First-principles data

Crystal	Symmetry	System	expt.	Method	Remark	Result
R-diniobium pentoxide	-	-2% uniaxial strain along [001]	unstrained Nb2O5 (orthorhombic, Pbam): band gap 3.5 eV	HSE06	-	theoretical direct gap Eg,dir 4.434 eV; E_strained − E_unstrained 3.854 meV per atom; uniaxial stress (tension positive) -4.681 GPa
Zr2Te3SeCl4	Cm	+4.5% shear strain between [100] and [010]	-	r2SCAN0	-	theoretical direct gap Eg,dir 2.421 eV; E_strained − E_unstrained 4.910 meV per atom; shear stress component 1.159 GPa
NaGeO₆I	P312	-1% biaxial strain in the (0001) plane	-	HSE06	-	theoretical direct gap Eg,dir 5.114 eV; E_strained − E_unstrained 2.757 meV per atom; mean biaxial stress (tension positive) -3.531 GPa
Ag₂LiSbS₄	I-4	+1% uniaxial strain along [110]	-	HSE06	-	theoretical direct gap Eg,dir 1.969 eV; E_strained − E_unstrained 0.308 meV per atom; uniaxial stress (tension positive) 0.427 GPa
As3PSe6	Pm	-	-	rVV10	doubtful: the gap is so narrow that the bands may be crossed or inverted	theoretical direct gap Eg,dir 0.132 eV
post-perovskite PtCaO₃	-	-	-	DD-r2SCANH	-	theoretical direct gap Eg,dir 3.028 eV
Al₃GaIn₃As₇	R3m	-	-	HSE06	-	theoretical direct gap Eg,dir 0.987 eV
ThRb₂Cl₄IBr	Cm	-	-	PBEsol	-	theoretical direct gap Eg,dir 4.002 eV
Pb₃BaO₄	I4mm	+1.5% uniaxial strain along [100]	-	r2SCAN	-	theoretical direct gap Eg,dir 2.471 eV
tin(IV) oxide	P3₂21	-	SnO2 (P42/mnm): band gap 3.47 eV (298 K)	PBEsol	-	theoretical direct gap Eg,dir 1.735 eV
GaAl2BSb4	Amm2	-	-	B1WC	-	theoretical direct gap Eg,dir 0.499 eV
GaInCu₂Se₄	I-42m	on the lattice of Cu2InGaS4	-	HSE06	-	theoretical direct gap Eg,dir 1.359 eV
Pb5Se4Te	C2/m	-0.75% uniaxial strain along [001]	-	r2SCAN	-	theoretical direct gap Eg,dir 0.747 eV
B20 ruthenium monosilicide	-	+1% uniaxial strain along [110], other dimensions held	unstrained RuSi (P213): band gap 0.31 eV (activated resistivity)	r2SCAN	-	theoretical direct gap Eg,dir 0.407 eV
Ga₅P₃Se₃	Pmm2	-	-	HSE06	-	theoretical direct gap Eg,dir 1.742 eV
pyrochlore Sc2Si2O7	Fd-3m	-	-	GLLB-SC	-	theoretical direct gap Eg,dir 6.965 eV